With GGA-PBE, we obtain for ScGeSbTe4 in I-4m2 (-0.75% biaxial strain in the (001) plane) (remark: doubtful) an energy relative to the unstrained cell of 1.525 meV/atom.

Calculations on K3Cr2Co2O8 in Pmmn, No. 59 with PBE+U yield a largest spin moment on one atom of 2.850 μB.

Calculations on Fe2AsBr in R-3m, No. 166 (with the lattice vectors of Fe2PBr) with GGA-PBEsol yield a mean distance to the nearest neighbour of 2.347 Å and a mean distance from the As site to its 6 nearest neighbours of 2.227 Å.

With DFT-LDA, we obtain for half-Heusler MgNiBi in F-43m (at 2 GPa) a density of states within about 0.2 eV of the Fermi level of 0.482 states/eV per atom and a mean Fermi velocity of 6.665 10⁵ m/s.

With r²SCAN+D3(BJ), we obtain for zinc-blende GaP in F-43m, No. 216 a shear modulus (Hill average) of 59.22 GPa, a Young's modulus (Hill average) of 145.9 GPa, an elastic constant C11 of 145.5 GPa, an elastic constant C12 of 63.54 GPa and an elastic constant C44 of 75.81 GPa. In experiments on GaP (F-43m), the shear modulus is 56.5 GPa, the Young's modulus is 140 GPa, the C11 is 141.2 GPa (cubic ZnS structure), the C12 is 62.03 GPa (zinc blende, 300 K) and the C44 is 71.6 GPa (zincblende).

With GGA-PBE, we obtain for NbP in I41md (+1.5% uniaxial strain along [001]) a lowest optical phonon at the zone centre (negative if imaginary) of 177.2 cm⁻¹.

With GGA-PBE, we obtain for zinc-blende Sn0.5Ge0.5 a volume of 30 Å³ per atom.

Calculations on CO2 in P42/mnm with GGA-PBEsol yield a calculated smallest direct gap of 0.957 eV.

Calculations on double perovskite Ba2ZnWO6 (uniaxial strain ε = +1.2% along [110]) with GGA-PBEsol yield a calculated smallest direct gap of 3.096 eV.

Calculations on C14 Laves phase NbFe2 in P6_3/mmc, No. 194 (strained +2.25% in shear between [0001] and [1-100]) with GGA-PBEsol yield a density of states within about 0.4 eV of the Fermi level of 1.405 states/eV per atom, a spin polarisation near the Fermi level of -5.70 % and a largest spin moment on one atom of 1.353 μB.

With PET-MAD-S 1.6 (machine-learned potential), we obtain for Pt4GeHf in P-6m2 a lowest optical phonon at the zone centre (negative if imaginary) of -34.39 cm⁻¹.

With MACE-MPA-0 (machine-learned potential), we obtain for CsPbBr3 in Amm2, No. 38 a volume of 42 Å³ per atom. Experimentally, CsPbBr3 (Pnma) has a volume of 39.66 Å³/atom (293 K, diffraction).

With GGA-PBE, we obtain for HfTi2Si3C6 in P31m, No. 157 a lattice constant a of 5.695 Å, a lattice constant c of 5.232 Å, a density of 4.865 g/cm³ and a mean distance to the nearest neighbour of 1.936 Å.

With AM05, we obtain for cubic SrTiO3 in Pm-3m a mean electron effective mass of 0.53 electron masses. In experiments on SrTiO3 (Pm-3m), the electron mass is 1.5 mₑ (a cyclotron mass, at a low temperature, by quantum oscillations, on electron-doped single crystals).

Calculations on zinc-blende CdS in F-43m with GGA-PBEsol yield a volume of 25 Å³ per atom. Experimentally, it has a volume of 24.81 Å³/atom (diffraction).

With GGA-PBE, we obtain for Ti3Se2O4 in C2, No. 5 ((001) in-plane biaxial strain of -1.5%) a volume of 25 Å³ per atom.